Simulation summary

Formula	Symmetry	System	measured	Theory	Remark	Result
cubic Bi₁₂SiO₂₀	#197	-	C44 25 GPa (295 K, piezoelectric resonance)	BEEF-vdW	-	elastic constant C33 104 GPa; elastic constant C44 19.2 GPa; elastic constant C66 19.2 GPa
monoclinic SrGa₂O₄	#14	based on the r²SCAN-rVV10 crystal structure	-	DFT (r2SCAN)	of the electrons alone, at long wavelengths	refractive index 1.79; birefringence 0.0387
BiCdO2Cl	P21/m	on the r2SCAN+rVV10 structure	-	G₀W₀@r2SCAN	-	theoretical band gap 4.66 eV
cubic Co₂FeSi	#225	-	a = 5.64 Å (L2_1 Heusler, powder X-ray diffraction)	DFT (r2SCAN)	-	lattice constant a 5.604 Å
YbPO4	I41/amd	-	-	vdW-DF2	-	magnetic moment 0.17 μB per atom
rocksalt RbI	#225	-	shear modulus 5.03 GPa, Young's modulus 13.04 GPa (NaCl structure, polycrystal, 298 K, Voigt-Reuss-Hill average of single-crystal constants, from single-crystal elastic constants), Poisson's ratio 0.309 (298.15 K), C11 25.85 GPa (rock salt, single crystal), C12 3.6 GPa (NaCl structure, single crystal, 4.2 K, adiabatic)	DFT (LDA)	-	isotropic shear modulus 6.27 GPa; isotropic Young's modulus 16.5 GPa; isotropic Poisson's ratio 0.313; elastic constant C11 37.7 GPa; elastic constant C12 3.2 GPa; elastic constant C13 3.2 GPa
cubic LiI	#225	-	shear modulus 10.89 GPa (rock salt, single crystal, 295 K, Hill average of single-crystal constants, ultrasonic pulse), Young's modulus 27.45 GPa (NaCl structure, polycrystal, 298 K, Voigt-Reuss-Hill average of single-crystal constants, from single-crystal elastic constants), Poisson's ratio 0.264 (single crystal, 300 K), C11 28.5 GPa (300 K), C12 14.28 GPa (295 K, adiabatic constant)	DFT-PBEsol	-	isotropic shear modulus 14.9 GPa; isotropic Young's modulus 36.7 GPa; isotropic Poisson's ratio 0.229; elastic constant C11 42.3 GPa; elastic constant C12 12.7 GPa; elastic constant C13 12.7 GPa
orthorhombic CsTmCdTe₃	#63	based on the r²SCAN-rVV10 crystal structure	band gap 2.01 eV (orthorhombic)	CAM-B3LYP	4f levels left out	theoretical least direct gap 4.79 eV
orthorhombic SbSeI	#62	-	-	hybrid DFT (HSE06)	-	theoretical least direct gap 2.11 eV
alpha-PbAlO(BO₃)	-	-	-	revPBE, Reuss's bound, as under hydrostatic pressure	-	bulk modulus 57 GPa
cubic Bi₁₂GeO₂₀	#197	-	-	rev-vdW-DF2	-	formation energy -1.38 eV per atom
orthorhombic BiPS₄	#73	based on the r²SCAN-rVV10 crystal structure	-	LAK	-	theoretical band gap 2.09 eV
alpha-Tl	-	-	bulk modulus 36.6 GPa (piston-cylinder compression)	revPBE	-	bulk modulus 22 GPa
Ca(OH)2	P-3m1	-	C33 35.4 GPa (single crystal, Brillouin scattering), C44 11.4 GPa (single crystal, Brillouin scattering), C66 36.3 GPa (single crystal, Brillouin scattering)	vdW-DF2	-	elastic constant C33 36.8 GPa; elastic constant C44 10.9 GPa; elastic constant C66 34.7 GPa
tetragonal CsAuI₃ perovskite	-	-	-	BLYP	-	formation energy -0.78 eV per atom
monoclinic GeP	C2/m	-	a = 15.195, b = 3.634, c = 9.194 Å (single crystal, single-crystal X-ray diffraction, on the paper's own axes)	BLYP	it relaxed far from the starting structure	lattice constant a 25.617 Å; lattice constant b 3.734 Å; lattice constant c 13.808 Å; cell angle β 131.40 degrees
mullite-type BiMn₂O₅	-	-	-	r2SCAN+U, corrected for spin-orbit coupling	-	formation energy -1.75 eV per atom
orthorhombic Cs₂CuCl₄	#62	-	bulk modulus 15 GPa	HSE06+D3	-	bulk modulus 15 GPa
orthorhombic I	-	-	band gap 1.3 eV	SCAN	-	theoretical least direct gap 1.32 eV
CdCl2-type CoCl₂	-	-	formation enthalpy -313 kJ/mol (CdCl2 type)	RPBE	it relaxed far from the starting structure	formation energy -0.58 eV per atom
tetragonal V₅Ge₃	#140	-	a = 9.55, c = 4.83 Å (W5Si3 type)	PBE0	-	lattice constant a 9.695 Å; lattice constant c 4.841 Å
LaOBr	P4/nmm	-	a = 4.162, c = 7.381 Å (tetragonal layered, powder XRD)	PBE+D3	-	lattice constant a 4.138 Å; lattice constant c 7.381 Å
chalcopyrite ZnGeP₂	-	-	bulk modulus 79 GPa (energy-dispersive x-ray diffraction in a diamond anvil cell)	rev-vdW-DF2	-	bulk modulus 77 GPa
C16 CuAl₂	-	-	-	r2SCAN+D3	-	elastic constant C33 218 GPa; elastic constant C44 31.1 GPa; elastic constant C66 50.6 GPa
orthorhombic MoO₃	-	-	-	DFT-PBE	it relaxed far from the starting structure; the highest polar mode's	TO phonon at Γ 1024 cm⁻¹
orthorhombic Ba₅In₄Te₄S₇	#44	based on the r²SCAN-rVV10 crystal structure	band gap 2.13 eV (optical absorption edge)	HSE06 with spin-orbit coupling	-	theoretical least direct gap 1.97 eV
rocksalt AgCl	#225	-	a = 5.547 Å (sodium chloride structure)	rVV10	-	lattice constant a 5.592 Å
ZnO	-	-	bulk modulus 142.6 GPa (zincite, single crystal, 298 K, adiabatic, constant electric field)	r2SCAN0	-	bulk modulus 159 GPa
B11 TiAg	-	-	formation enthalpy -3.199 kJ/mol (powder, direct synthesis calorimetry)	HSEsol	-	formation energy -0.06 eV per atom
rhombohedral Bi₂Te₃	#166	-	band gap 0.15 eV (tellurobismuthite)	B3LYP	it relaxed far from the starting structure	theoretical band gap 1.66 eV
TaCl4	C2/m	-	formation enthalpy -705 kJ/mol (monoclinic, 298 K)	DFT (r2SCAN)	-	formation energy -1.57 eV per atom
orthorhombic MgFe₂O₄	#74	-	-	AM05	-	lattice constant a 5.824 Å; lattice constant b 5.957 Å; lattice constant c 8.209 Å